Calculations on orthorhombic MoNb$_{2}$Te$_{16}$V$_{4}$W (No. 38) with BEEF-vdW (remark: doubtful: it includes the strain energy of another functional's geometry) yield a heat of formation of -0.27 eV per atom. With MS-PBEl, we obtain for orthorhombic Hf$_{2}$RuSn$_{2}$Zr$_{4}$ (No. 38) a heat of formation of -0.47 eV per atom. Calculations on YPtSn (F-43m) with MACE-MPA-0 (machine-learned potential) yield a heat of formation of -1.04 eV per atom. Calculations on rhombohedral CoRbS$_{2}$ (No. 166) with WC (remark: doubtful: it includes the strain energy of another functional's geometry) yield a heat of formation of -0.70 eV per atom. Calculations on monoclinic Ca$_{2}$Cu$_{2}$Hg$_{3}$ (No. 12) with DFT-PBEsol yield a heat of formation of -0.32 eV per atom. Calculations on tetragonal AgAuSn$_{4}$ (No. 123) with DFT (LDA) (remark: doubtful: it includes the strain energy of another functional's geometry) yield a heat of formation of 0.00 eV per atom. With PET-OMat-S (machine-learned potential), we obtain for tetragonal Co$_{4}$FeSn$_{5}$ (No. 123) a heat of formation of 0.16 eV per atom. With DFT-r2SCAN, we obtain for monoclinic Mg$_{2}$GeO$_{4}$ (magnesium orthogermanate) (No. 12) a heat of formation of -2.46 eV per atom. Calculations on monoclinic Br$_{4}$Cl$_{2}$LuY (No. 5) with DFT-r2SCAN (remark: doubtful: it includes the strain energy of another functional's geometry) yield a heat of formation of -2.37 eV per atom. With MS-PBEl, we obtain for Ta2GaSi (P63/mmc) (remark: doubtful: it includes the strain energy of another functional's geometry) a heat of formation of 0.03 eV per atom. Calculations on tetragonal AgZn$_{5}$ (No. 123) with LAK (remark: doubtful: it includes the strain energy of another functional's geometry) yield a heat of formation of 0.06 eV per atom. With DFT (LDA), we obtain for tetragonal Au$_{5}$Ba$_{2}$BiSb$_{2}$ (No. 115) (remark: doubtful: it includes the strain energy of another functional's geometry) a heat of formation of -0.40 eV per atom. Calculations on orthorhombic C$_{2}$N$_{5}$Nb$_{7}$ (No. 71) (Immm-ordered, unlike-pair fraction 29%) with DFT-r2SCAN yield a heat of formation of -1.04 eV per atom. Calculations on rhombohedral B$_{2}$BaO$_{6}$Sc (No. 148) with OFR2 yield a heat of formation of -2.75 eV per atom. Calculations on monoclinic S$_{6}$V$_{2}$W (No. 12) with PET-OMAD-S (machine-learned potential) (remark: doubtful: it includes the strain energy of another functional's geometry) yield a heat of formation of -0.85 eV per atom. Calculations on monoclinic Al$_{2}$BIn$_{2}$P$_{5}$ (No. 8) with DFT-r2SCAN yield a heat of formation of -0.38 eV per atom. With optB88-vdW, we obtain for tetragonal Cu$_{4}$Fe$_{3}$Ni (No. 115) (remark: doubtful: it includes the strain energy of another functional's geometry) a heat of formation of 0.13 eV per atom. Calculations on monoclinic O$_{9}$PbTi$_{4}$ (No. 5) with DFT-PBEsol yield a heat of formation of -2.81 eV per atom. With r2SCAN+D3(BJ), we obtain for triclinic C$_{6}$Cl$_{8}$O$_{4}$ (No. 2) a heat of formation of -0.47 eV per atom. Calculations on monoclinic Ca$_{8}$F$_{8}$SeTe$_{3}$ (No. 12) with mBEEF (remark: doubtful: it includes the strain energy of another functional's geometry) yield a heat of formation of -3.24 eV per atom. With DFT-HSE06, we obtain for rhombohedral ordered Mg$_{0.25}$Hg$_{0.75}$S (No. 160) a heat of formation of -0.54 eV per atom. In the lab, HfTiO4 (orthorhombic alpha-PbO2 type, disordered, Pbcn) shows a formation enthalpy of -2034 kJ/mol, or -3.513 eV/atom (powder, 298 K, oxide-melt solution calorimetry with tabulated oxide enthalpies). Calculations on HfTiO4 (Cmmm) with MS2 (remark: doubtful: it includes the strain energy of another functional's geometry) yield a heat of formation of -3.27 eV per atom. Calculations on CrFeNi6 (P4/mmm) with PET-OMat-S (machine-learned potential) yield a heat of formation of -0.04 eV per atom. With MACE-MPA-0 (machine-learned potential), we obtain for Fe4CoAs4 (I4/m) a heat of formation of -0.13 eV per atom.